Computed values

Q: What does r²SCAN give for MnRbP(101) surface in P4/nmm, tetragonal (14.5 Å thick layer)?
A: The surface energy is 0.42 J/m².

Task: estimate the r²SCAN result for V3Se4(110) surface in C2/m, monoclinic (9.6 Å thick layer) (remark: not the ground state).
Answer: density of states within about 0.2 eV of the Fermi level 0.378 states/eV per atom, spin polarisation near the Fermi level 100 % and largest spin moment on one atom 2.391 μB

Task: estimate the Tersoff (force field) result for the (11-20) surface of Si5C3 in P3m1 (7.9 Å film).
Answer: surface energy 1.48 J/m²

Q: What does r2SCAN+SOC give for BaRuP in P4/nmm?
A: The calculated band gap is 0.00 eV.

Q: What does HSE give for Sn4Rh in I41/acd, tetragonal?
A: The calculated band gap is 0.00 eV.

Q: What does r2SCAN+SOC give for WTiSi2C4 in P3m1?
A: The density of states within about 0.2 eV of the Fermi level is 0.285 states/eV per atom.

Task: estimate the HSE result for a neutral Hg vacancy defect (site 3 of 3) in Hg5O4Cl2 in Ibam, orthorhombic (supercell of 44 atoms).
Answer: calculated widest gap near the Fermi level 0.805 eV, calculated gap between filled and empty levels 0.397 eV, net spin moment of the cell 2 μB and largest spin moment on one atom 0.582 μB

Q: What does r²SCAN give for a W atom occupying a Ti lattice site in L21 AlCo2Ti (1 out of 8)?
A: The lattice constant a is 5.812 Å, the mean distance from the doped site to its 8 nearest neighbours is 2.495 Å and the change in volume per atom is 0.663 %.

Task: estimate the GGA-PBEsol result for Y3Pd in Pnma.
Answer: energy of formation -0.47 eV per atom

Q: What does GGA-PBEsol give for the (110) surface of Ti4FeZn in P4/mmm (8.3 Å film)?
A: The surface energy is 2.16 J/m².

Task: estimate the PBEsol+DMFT result for the (100) surface of SrRh2As2 in I4/mmm (4.0 Å film).
Answer: largest lasting moment of a d shell in the paramagnet 0.088 μB, largest instantaneous moment of a d shell 1.162 μB and mass enhancement of the quasiparticles 1.062

Task: estimate the GGA-PBEsol result for Ag4ScY in Cmmm, orthorhombic.
Answer: bulk modulus 96 GPa

Q: What does SevenNet-0 (machine-learned potential) give for Co2CuSn4 in R-3m?
A: The energy of formation is -0.05 eV per atom.

Q: What does HSE give for P substituting for O (site 1 of 4) in Bi2Fe4O9 in Pbam (1 in 18) (remark: not the ground state)?
A: The largest spin moment on one atom is 4.247 μB.

Q: What does SevenNet-0 (machine-learned potential) give for Pt5FePd in Cm, monoclinic?
A: The elastic Debye temperature is 214.1 K.

Q: What does PBEsol+D3(BJ) give for a Ge atom occupying an In lattice site in ordered In0.5Al0.5Bi in I-42d, tetragonal (1 out of 8) (remark: doubtful: it includes the strain energy of another functional's geometry)?
A: The substitution energy is 0.65 eV.

Task: estimate the LDA result for ordered Hf0.5Ti0.5Al in P4/mmm, tetragonal.
Answer: density of states within about 0.4 eV of the Fermi level 0.826 states/eV per atom

Q: What does HSE give for ordered W0.25Mo0.75C in Pmn21, orthorhombic (remark: doubtful: it includes the strain energy of another functional's geometry)?
A: The energy of formation is -0.19 eV per atom.

Task: estimate the DD-r2SCANH result for AlIn3Ga6P10 in P1.
Answer: calculated band gap 2.34 eV

Q: What does WC give for face-centered cubic Ag?
A: The density of states within about 0.2 eV of the Fermi level is 0.269 states/eV per atom and the mean Fermi velocity is 14.02 10⁵ m/s.

Task: estimate the HSE result for a Si atom occupying an Al lattice site (site 1 of 3) in Al3In3NP5 in P3m1, trigonal (1 out of 9).
Answer: calculated gap between filled and empty levels 0.000 eV

Task: estimate the GGA-PBEsol result for Cu3Co3Fe2 in P-4m2, tetragonal.
Answer: density of states within about 0.4 eV of the Fermi level 0.790 states/eV per atom, spin polarisation near the Fermi level -54.47 % and largest spin moment on one atom 2.644 μB

Q: What does GGA-PBEsol give for Ti2AlKO6(100) surface in C2/c, monoclinic (8.4 Å thick layer)?
A: The surface energy is 1.27 J/m².

Task: estimate the HSE result for TaGdNaKO5 in P4/nmm, tetragonal.
Answer: calculated widest gap near the Fermi level 4.875 eV, calculated gap between filled and empty levels 4.875 eV and largest spin moment on one atom 6.955 μB

Q: What does evGW0@r2SCAN give for a Te atom occupying a Si lattice site in chalcopyrite MgSiAs2 (1 out of 8)?
A: The calculated widest gap near the Fermi level is 0.543 eV and the calculated gap between filled and empty levels is 0.336 eV.
Experimentally, undoped MgSiAs2 (I-42d) has a band gap of 1.83 eV.

Q: What does r²SCAN give for the (11-20) surface of Mo2Ru5 in R-3m (6.7 Å film)?
A: The surface energy is 2.76 J/m².

Q: What does rev-vdW-DF2 give for W3S5Te in Cm, monoclinic?
A: The energy of formation is -0.80 eV per atom.

Task: estimate the HSE result for neutral O in an interstitial position in AlAu2Mn in P63/mmc, hexagonal (supercell of 32 atoms).
Answer: density of states within about 0.4 eV of the Fermi level 0.220 states/eV per atom, spin polarisation near the Fermi level 7.98 % and largest spin moment on one atom 4.561 μB

Task: estimate the HSE result for Zn2CdS2Se(10-10) surface in P63mc, hexagonal (3.4 Å thick layer).
Answer: calculated smallest direct gap 3.235 eV

Task: estimate the GGA-PBEsol result for the (11-20) surface of Sc2CS in P63/mmc (6.8 Å film).
Answer: calculated band gap 0.78 eV

Q: What does HSE give for a Nb atom occupying a Ta lattice site (11-fold site) in RuTaB in Pmma, orthorhombic (1 out of 12) (remark: doubtful: the cells may differ in a second way, such as a distortion that only some of them made, so their differences needn't come from the stated change)?
A: The substitution energy is -0.09 eV.

Task: estimate the BEEF-vdW result for Mn substituting for Co (site 3 of 3) in Co5CuAl6 in Cmmm (5% Mn) (remark: doubtful).
Answer: net spin moment of the cell 3.73 μB